First-principles data

Crystal & Symmetry & System & Method & Remark & Result & expt. \\
\hline
Sb₄Se₃Te₂S & Cm & - & PBE+D3(BJ) & - & volume per atom 28 Å³ per atom & - \\
CoIr & C2/m & - & GGA-PBEsol & - & volume per atom 12 Å³ per atom & - \\
Heusler-type Mn₃Si & - & (110) facet, slab thickness = 8.0 Å & r²SCAN & - & near-Fermi-level density of states (DOS, window half-width ≈ 0.2 eV) 0.851 states/eV per atom; spin polarization near the Fermi level -7.18 %; max. atomic spin moment ms 3.216 μB & - \\
ordered GeS₁.₇₅Se₀.₂₅ & R3m & neutral vacancy on the sulfur sublattice (site 2 of 3), relative to the pure elements, supercell of 24 atoms & PBE+D3(BJ) & doubtful: it includes the strain energy of another functional's geometry & defect formation energy 1.2 eV & - \\
In2S3 & R-3c & - & MACE-MPA-0 (machine-learned potential) & - & volume per atom 23 Å³ per atom & volume = 21.83 Å³/atom (diffraction) \\
Ga₃Pt₂ & P3̄m1 & - & GGA-PBEsol & - & near-Fermi-level density of states (DOS, window half-width ≈ 0.2 eV) 0.231 states/eV per atom & - \\
ZrO2 & P42/nmc & neutral Li interstitial, 48-atom cell & GGA-PBEsol & - & displacement d_max of the most displaced host atom 0.169 Å & - \\
SnGeSeTe & P21/m & - & HSE06@PBE & - & theoretical Eg (direct) 0.877 eV & - \\
NbTaLi₂O₆ & R3̄ & (112̄0) facet, slab thickness = 7.8 Å & GGA-PBE & - & E_vac − E_VBM 6.9 eV & - \\
rhombohedral SbI3 & R-3 & - & r²SCAN+rVV10 & doubtful & me* 0.51 m₀ & - \\
AlB2-type VB₂ & P6/mmm & (112̄0) facet, slab thickness = 4.5 Å & GGA-PBEsol & doubtful: it includes the strain energy of another functional's geometry & specific surface energy 3.7 J/m² & - \\
Li₄Ge₄Ta₃NbO₂₀ & Pm & - & GGA-PBE & - & density 5.245 g/cm^3; mean nearest-neighbour distance 1.820 Å; cell parameter a 7.652 Å; lattice parameter b 6.788 Å; c 7.765 Å; lattice angle β of the conventional cell 90.00 ° & - \\
GaInAlSb₃ & P1 & - & r²SCAN & - & volume per atom 31 Å³ per atom & - \\
ferroelectric orthorhombic HfO₂ & - & (100) facet, slab thickness = 5.2 Å & HSE06@PBE & doubtful: a label or description may not fit the structure that was computed & E_vac − E_VBM 8.6 eV & - \\
VTiO₄ & Cmmm & - & vdW-DF2 & - & magnetization M 0.2 μB per atom & - \\
NbHfCN & R3m & (112̄0) facet, slab thickness = 7.9 Å & r²SCAN+rVV10 & doubtful: it includes the strain energy of another functional's geometry & specific surface energy 3.5 J/m² & - \\
α-Al₂O₃ & R3̄c & titanium-on-aluminum substitution, on 1 of 16 sublattice sites & r²SCAN & - & substitutional energy 1.6 eV & - \\
Al₃PAsSb & Cm & - & PET-OMAD-S+D3(BJ) (machine-learned potential) & - & volume per atom 23 Å³ per atom & - \\
Zn₆K₂O₇ & P4₂/mnm & (110) facet, slab thickness = 7.7 Å & WC & - & electron affinity 3.4 eV & - \\
NiBr2 & - & Te substituting for Br in a sheet, 1 in 24 & GGA-PBEsol & doubtful & vacuum work function 5.2 eV & - \\
AlIn₂N₃ & - & film, in (100) orientation,, with a thickness of about 10 Å, orientation given in the ordered crystal's own axes & HSE06@PBE & - & E_vac − E_VBM 6.0 eV & - \\
MoTaSe₄ & P6̄m2 & at a (0001) biaxial strain of -0.75% & LDA & - & near-Fermi-level density of states (DOS, window half-width ≈ 0.4 eV) 0.374 states/eV per atom & - \\
GeAsSe & - & neutral germanium antisite on the arsenic site in a sheet, 24-atom supercell & rSCAN & - & net magnetic moment of the simulation cell (spin only) 1 μB; max. atomic spin moment ms 0.164 μB & - \\
SnMg₂SiN₄ & I4̄ & - & GGA-PBEsol & - & volume per atom 12 Å³ per atom & - \\
ordered Co₂Si₀.₇₅Ge₀.₂₅ & Pm & neutral oxygen at an interstitial site, 24-atom supercell & GGA-PBE & - & near-Fermi-level density of states (DOS, window half-width ≈ 0.4 eV) 0.883 states/eV per atom; spin polarization near the Fermi level -18.26 %; net magnetic moment of the simulation cell (spin only) 8.435 μB; max. atomic spin moment ms 0.949 μB & - \\
ordered W₀.₅Mo₀.₅S₂ & R3m & - & PBE+D3(BJ) & - & cell parameter a 3.155 Å; c 36.09 Å & - \\
MoWTa & I4mm & (100) facet, slab thickness = 7.9 Å & GGA-PBEsol & - & mean nearest-neighbour distance 2.628 Å; z_max − z_min of the slab's atomic positions 6.330 Å; shortest interatomic distance 2.526 Å & - \\
CaNi2Ge2 & I4/mmm & (100) surface, 6.1 Å film & GGA-PBEsol & - & specific surface energy 1.4 J/m² & - \\
ordered CrAs₀.₅Sb₀.₅ & Pmn2₁ & (100) facet, slab thickness = 7.3 Å & LDA & - & magnetization M 1.4 μB per atom & - \\
AlGaO₃ & R32 & - & vdW-DF-cx & - & volume per atom 9 Å³ per atom & - \\
ordered Cs₀.₅K₀.₅Br & R3̄m & (112̄0) facet, slab thickness = 9.9 Å & PBE+D3(BJ) & - & electron affinity 1.6 eV & - \\
TaCu₃SeS₃ & R3m & - & PET-OMat-S (machine-learned potential) & - & formation energy -0.6 eV/atom & - \\